Computed values

WMoS<sub>4</sub>, sheet | BLYP | IP 5.62 eV
rhombohedral SbGaSe<sub>2</sub>Te [#160], sheet, 2 monolayers | PBE+D3(BJ) (remark: doubtful) | work function φ 4.15 eV
delta-AuSn(10-10) surface [#194], 15.0 Å thick film | GGA-PBE | E<sub>surf</sub> 0.65 J m⁻²
W<sub>2</sub>MoSi<sub>6</sub>, (001) film, approximately 10 Å in thickness, {100}-oriented with respect to the parent tetragonal axes | LDA | density of states N(E) averaged over approximately E<sub>F</sub> ± 0.2 eV 0.514 states/eV per atom
rhombohedral HfZrCN [#160], neutral Zr vacancy (VZr), 28-atom supercell, referenced to the pure elements | GGA-PBEsol | E<sub>f</sub> 5.74 eV
triclinic In<sub>3</sub>GaP<sub>4</sub> [#1], neutral P vacancy (VP) (site 2 of 4), 32-atom supercell, referenced to the pure elements | PBE+D3(BJ) (remark: doubtful: it includes the strain energy of another functional's geometry) | E<sub>f</sub> 2.28 eV
rhombohedral InGa<sub>2</sub>Al<sub>2</sub>Sb<sub>5</sub>(11-20) surface [#160], 4.4 Å thick film | r²SCAN0+D4 | IP 5.78 eV
RhSn [P213], (001) surface, 7.6 Å film | LDA | density of states N(E) averaged over approximately E<sub>F</sub> ± 0.2 eV 0.594 states/eV per atom
tetragonal Li<sub>4</sub>MgBi<sub>3</sub> [#139] | GGA-PBE | crystal density 6.085 g/cc | mean nearest-neighbor separation 3.163 Å | lattice parameter a 6.568 Å | c 8.589 Å | average distance from Bi to its 12 nearest neighbors 3.203 Å | average distance from Mg to its 12 nearest neighbors 3.203 Å
LiH2OBr [Cmcm] | SevenNet-0 (machine-learned potential) | formation energy per atom -1.34 eV per atom; vs experiment: formation enthalpy = -662.4 kJ/mol (powder, 298.15 K, National Bureau of Standards evaluation of thermochemical measurements)
tetragonal Na<sub>2</sub>Mn<sub>2</sub>CS [#99], neutral Mn interstitial (Mn<sub>i</sub>), 24-atom supercell, referenced to the pure elements | GGA-PBE (remark: doubtful: it includes the strain energy of another functional's geometry) | E<sub>f</sub> 0.47 eV
monoclinic Ba<sub>2</sub>SrCdGe<sub>4</sub>Si [#8] | GGA-PBEsol | volume 25.9 Å^3/atom
monoclinic YNbO<sub>4</sub> [#13], Mo on the Nb site (MoNb), 1 in every 4 substituted | r²SCAN | computed maximum bandgap in the neighbourhood of the Fermi energy 2.259 eV | computed HOMO-LUMO gap 0.617 eV; vs experiment: undoped YNbO4 (C2/c): band gap = 4.1 eV
rhombohedral Ge<sub>2</sub>SiN<sub>4</sub> [#160], C on the N site (CN) (site 4 of 4), 12.5% C substitution | HSE | computed HOMO-LUMO gap 0.000 eV
hexagonal TaN(10-10) surface [#194], 10.0 Å thick film | SevenNet-0 (machine-learned potential) | E<sub>surf</sub> 1.45 J m⁻²
trigonal SiGe [#164], biaxially strained by -1.2% in the (0001) plane | GGA-PBEsol | lattice parameter a 3.869 Å | c 12.96 Å